Calculated properties

r2SCAN run on Li15Al2N2 in P3m1, trigonal finished: heat of formation = -0.32 eV/atom
Boltzmann equation in r²SCAN+U run on ZnMnIn4O8 in F-43m, cubic, temperature: 300, grain: 50 (remark: without scattering by spins) finished: Tr(κph)/3 at 300 K from the phonon Boltzmann equation at the r2SCAN+U level = 15.23 W m-1 K-1, minimum over directions of the lattice thermal conductivity κl at 300 K from Boltzmann transport using r2SCAN with a Hubbard U correction = 15.23 W m-1 K-1, κ_lat anisotropy ratio (max/min) at 300 K from BTE calculations using r2SCAN with a Hubbard U correction = 1.00, r2SCAN+U direction-averaged lattice thermal conductivity κL for 50 nm grains at 300 K = 5.4 W m-1 K-1
G₀W₀@r²SCAN run on MgAg4Zn3 in Im-3m finished: G0W0 quasiparticle lifetime of electrons 2 eV above the Fermi level = 20.9 fs, inelastic mean free path (IMFP) of 2 eV electrons from G₀W₀ = 19.9 nm, inelastic mean free path (IMFP) of 5 eV electrons from G₀W₀ = 4.5 nm, G0W0 hole lifetime at 2 eV = 10.5 fs, hot-hole inelastic mean free path λh at 2 eV from one-shot GW = 11.5 nm
r2SCAN run on Dy2GeSe in C2/c, monoclinic, (001) face finished: electron work function = 3.81 eV
r2SCAN run on orthorhombic BeSiN2 in Pna21 finished: phononic thermal conductivity κph parallel to the crystallographic a axis at 300 K from the BTE at the r2SCAN level = 146.64 W m-1 K-1, b-axis κl at T = 300 K obtained by solving the BTE with the r²SCAN functional = 140.83 W m-1 K-1, phonon thermal conductivity along the c axis at 300 K from r2SCAN Boltzmann transport calculations = 145.90 W m-1 K-1, phonon MFP at 50% of cumulative κL at 300 K from the Boltzmann transport equation with r2SCAN = 192.7 nm, mean κ_lat at 300 K with no phonon–isotope scattering (r2SCAN phonon BTE) = 149.78 W m-1 K-1, fractional four-phonon contribution to the inverse lifetime of heat-carrying phonons at 300 K from Boltzmann transport theory at the r2SCAN level = 1.8 %
r²SCAN+rVV10 run on Sc2AsSe in R-3m finished: net spin moment = 0.00 μ_B/atom
r2SCAN run on NaAl3O6H2 in R-3m (remark: without LO-TO splitting) finished: highest Γ-point phonon frequency = 1965 1/cm
r²SCAN+rVV10 run on GaAlGe2Si4Te2 in R3m finished: heat of formation = -0.17 eV/atom
r2SCAN run on CoMn4N5 in I4/m finished: shear modulus = 124 GPa, Young's modulus = 317 GPa
PBEsol, with independent particles run on La6Al14Sn18Ge2Sb19 in P-3m1, trigonal, gap: HSE06, wavelength: 365, period: 100, width: 30, height: 150 finished: Re(ñ) of the film at 365 nm = 3.54, optical constant k of the film at 365 nm = 3.34
r²SCAN+rVV10 run on Os4Te3Se5 in Pm finished: shear modulus = 93 GPa, Young's modulus = 231 GPa
r2SCAN run on RbTe2O6 in P63mc, hexagonal finished: shear modulus = 48 GPa, Young's modulus = 119 GPa
r2SCAN run on ZnAl2GeN4 in I-42m, tetragonal, temperature: 300, grain: 20 finished: phonon thermal conductivity κph in the direction where it is highest, from the Boltzmann equation with r2SCAN at 300 K = 81.32 W m-1 K-1, mean κ_lat at 300 K with no phonon–isotope scattering (r2SCAN phonon BTE) = 86.69 W m-1 K-1, fractional four-phonon contribution to the inverse lifetime of heat-carrying phonons at 300 K from Boltzmann transport theory at the r2SCAN level = 2.5 %, phonon MFP at 50% of cumulative κL at 300 K from the Boltzmann transport equation with r2SCAN = 328.1 nm, phononic thermal conductivity κph parallel to the crystallographic a axis at 300 K from the BTE at the r2SCAN level = 81.32 W m-1 K-1, b-axis κl at T = 300 K obtained by solving the BTE with the r²SCAN functional = 81.32 W m-1 K-1
r2SCAN run on AgInS2 in R-3m, rhombohedral finished: ε(0) = 24.7
r2SCAN run on Ba2ZnS3 in Pnma, orthorhombic finished: average volume per atom = 26.9 Å3/atom [measured: volume = 26.74 Å³/atom (diffraction)]
Boltzmann equation in r²SCAN+rVV10 run on MoAs2Te2 in P3m1, trigonal, temperature: 300 finished: average κ_lat (r2SCAN+vdW, 300 K) = 15.7 W m-1 K-1, κ_lat along the lowest-conductivity axis (T = 300 K, BTE, r²SCAN) = 0.44 W m-1 K-1, lattice thermal conductivity anisotropy ratio κ_max/κ_min at 300 K (BTE, r2SCAN) = 52.76, average phonon broadening relative to mode frequency at 300 K from the BTE with the r2SCAN functional = 0.50 %, off-diagonal fraction κOD/κL at 300 K (BTE, r2SCAN) = 0.00 %